DFT (PBE) predicts that AuCu2In (F-43m) has a volume of 16 Å3/atom.
MACE-MPA-0 (machine-learned potential) gives MgZn$_{3}$O$_{4}$ (Cm, #8) a volume of 12 Å3/atom.
SevenNet-0 (machine-learned potential) gives AlInO$_{3}$ (R-3c, #167) a volume of 10 Å3/atom.
DFT (PBEsol) predicts that NaBaSnBiO$_{6}$ (F-43m, #216) has a volume of 14 Å3/atom.
PBE+D4 gives AgLi2F3 (Immm) (at 4.5 GPa) a volume of 11 Å3/atom.
PET-OMat-S (machine-learned potential) predicts that Ba2Ni5Ge4 (C2/m) (-1.6% biaxial strain in the (010) plane) has a volume of 19 Å3/atom.
PET-OMAD-S (machine-learned potential) gives Pb2SeTe (P4/mmm) a volume of 31 Å3/atom.
PET-OMat-S (machine-learned potential) gives Pb$_{3}$ZrNb$_{2}$O$_{9}$ (Cmmm, #65) (+2.4% (001) biaxial strain) a volume of 15 Å3/atom.
DFT (PBE) gives stannite-type copper cobalt tin sulfide a volume of 20 Å3/atom. Experiment gives it a volume of 19.63 Å³/atom (diffraction).
r2SCAN meta-GGA gives LaGdV$_{2}$O$_{6}$ (P4/mmm, #123) (under 4 GPa) (remark: not the ground state; doubtful) a volume of 11 Å3/atom.
MACE-MPA-0 (machine-learned potential) predicts that NiAg (R-3m, #166) has a volume of 15 Å3/atom.
r2SCAN meta-GGA gives lead zirconate (Pnma, #62) a volume of 14 Å3/atom. When PbZrO3 (Pbam) is measured, the volume is 14.27 Å³/atom (100 K, diffraction).